We ran DFT (LDA) on the Pt-Ag compound Pt3Ag5 (Cmmm) and found that its volume is 16 Å³/atom. We ran MACE-MPA-0 (machine-learned potential) on BaGa2Si2 (barium gallium silicide) (Cmcm) and found that its volume is 23 Å³/atom. When ordered Ni3In0.5Al0.5 (P4/mmm) is calculated with SevenNet-l3i5 (machine-learned potential), the volume is 12 Å³/atom. When Cd3Zn3S4Se2 (C2) is calculated with Stillinger-Weber (force field), the volume is 23 Å³/atom. We ran DFT-PBEsol on InBP2 (P3m1) and found that its volume is 18 Å³/atom. We ran DFT-PBEsol on KMgAsO4 (C2) and found that its volume is 18 Å³/atom. When MgY4Te5 (magnesium yttrium telluride) (I4/m) is calculated with PET-OMat-S (machine-learned potential), the volume is 29 Å³/atom. We ran DFT-PBEsol on TiVFeCo (F-43m) and found that its volume is 12 Å³/atom. We ran DFT-PBEsol on the Ag-In compound Ag2In (Pnma) and found that its volume is 18 Å³/atom. We ran PET-MAD-S 1.6 (machine-learned potential) on Sc4PtCu2Al (R-3m) and found that its volume is 18 Å³/atom. We ran BEEF-vdW on La2Ni4Sb2CN (C2/m) and found that its volume is 17 Å³/atom. When Ga2Se3 (C2/m) is calculated with PET-MAD-S 1.6+D3(BJ) (machine-learned potential), the volume is 25 Å³/atom. As measured, Ga2Se3 (Cc) has a volume of 24.56 Å³/atom (diffraction).